1. KRbCu2ZrTe4 (P2): HSE average volume per atom 32.1 Å³ per atom
2. Ni6BiSb (Cmmm): MACE-MPA-0 (machine-learned potential) average volume per atom 13.3 Å³ per atom
3. YVB4 (P6/mmm): DFT-LDA average volume per atom 9.2 Å³ per atom
4. Si3C (Imm2): r2SCAN+SOC average volume per atom 15.0 Å³ per atom
5. ordered Cd0.75Hg0.25Te (R3m), under an applied pressure of 2 GPa: r²SCAN average volume per atom 33.8 Å³ per atom
6. BaIr (R-3m): vdW-DF (remark: doubtful) average volume per atom 36.4 Å³ per atom
7. Co4HfZrSi4 (Cmmm): GGA-PBEsol average volume per atom 13.1 Å³ per atom
8. HgGa4P4Se (R3m), +0.75% biaxial strain parallel to (0001): HSE average volume per atom 22.1 Å³ per atom
9. CsAgPo (P4/nmm): CAM-B3LYP+SOC average volume per atom 40.2 Å³ per atom
10. gallium sesquitelluride (I41md), -1.5% biaxial strain parallel to (001): optPBE-vdW average volume per atom 35.8 Å³ per atom
11. Ba2Zn2AsSbF2 (P4mm), -0.5% uniaxial strain along [100]: DFT-LDA average volume per atom 21.1 Å³ per atom
12. ordered InP0.8Sb0.2 (I-4m2), -3% biaxial strain parallel to (001): BEEF-vdW average volume per atom 27.8 Å³ per atom
13. 2H-tungsten(IV) sulfide (P63/mmc), uniaxial strain ∥ [11-20]: +2.25%: DFT-LDA average volume per atom 17.3 Å³ per atom [lab value: unstrained WS2 (P63/mmc): volume = 17.68 Å³/atom (diffraction)]
14. Ca2AsPS6 (R3), -1% biaxial strain parallel to (0001): DFT-LDA average volume per atom 22.2 Å³ per atom
15. LiCu3SSe (P3m1): HSE average volume per atom 21.6 Å³ per atom
16. A15 V3Sn (Pm-3n): r2SCAN+SOC average volume per atom 15.0 Å³ per atom [lab value: volume = 15.39 Å³/atom (diffraction)]